First-principles data

With r²SCAN, we obtain for cubic MoGa in P2$_{1}$3 a calculated density of 8.921 g/cm^3, a mean distance to the closest neighbouring atom of 2.525 Å, a cell length a of 4.978 Å and an average nearest-neighbor distance at the 13-coordinate Ga site of 2.855 Å. Calculations on KRbInCuCl6 in F-43m with r²SCAN yield a ΔH$_{f}$ of -1.6 eV per atom. With PET-MAD-S 1.6 (machine-learned potential), we obtain for rhombohedral ordered Ge$_{0.25}$Si$_{0.75}$ in R3m (+4.5% biaxial strain in the (0001) plane, other dimensions held) a min. optical phonon freq. at Γ (imag. as negative) of 102.9 cm⁻¹. Experimentally, Fe3O4 (Fd-3m) has a density of 5.2 g/cm³ (inverse spinel) and a = 8.42 Å (H1_1 (spinel type), diffraction). Calculations on inverse spinel Fe$_{3}$O$_{4}$ with PBE (remark: not the ground state) yield a calculated density of 4.978 g/cm^3, a mean distance to the closest neighbouring atom of 1.976 Å, a cell length a of 8.517 Å and a mean first-shell distance ⟨R⟩ for the Fe site of 2.042 Å. With PBE+D3(BJ), we obtain for zinc-blende MgTe a K$_{0}$ of 38 GPa. Calculations on tetragonal La$_{2}$RuAl$_{8}$ in P4/mmm with PW91 yield a calculated energy gap of 0.0 eV. Calculations on CoPtGe2 in P21 with PBE yield a DOS within ~0.2 eV of E$_{F}$ of 0.473 states/eV per atom. Calculations on tetragonal BaCaSn$_{2}$O$_{6}$ in P4/mmm with PBEsol yield a calculated density of 6.300 g/cm^3, a mean distance to the closest neighbouring atom of 2.189 Å, a cell length a of 4.070 Å, a cell length c of 8.129 Å and an average nearest-neighbor distance at the 12-coordinate Ba site of 2.920 Å. In experiments on Li2PdO2 (Immm), the volume is 10.41 Å³/atom (diffraction). With MACE-MPA-0 (machine-learned potential), we obtain for orthorhombic Li$_{2}$PdO$_{2}$ in Immm a volume per atom of 11 Å3/atom. Calculations on Pb2ZrTiO6 in Pmm2 (+1.5% biaxial strain in the (010) plane) with PBEsol yield an energy difference ΔE with respect to the unstrained lattice of 3.398 meV/atom and an average of the two in-plane principal stresses (tension taken as positive) of 2.581 GPa. With GW (G0W0 from PBE), we obtain for monoclinic ordered WSe$_{1.5}$S$_{0.5}$ in Cm (+3% biaxial strain in the (100) plane) a calculated energy gap of 1.0 eV. With PBE, we obtain for tetragonal RbKHgO$_{2}$ in I4mm (+2.4% uniaxial strain along [001]) a volume per atom of 24 Å3/atom.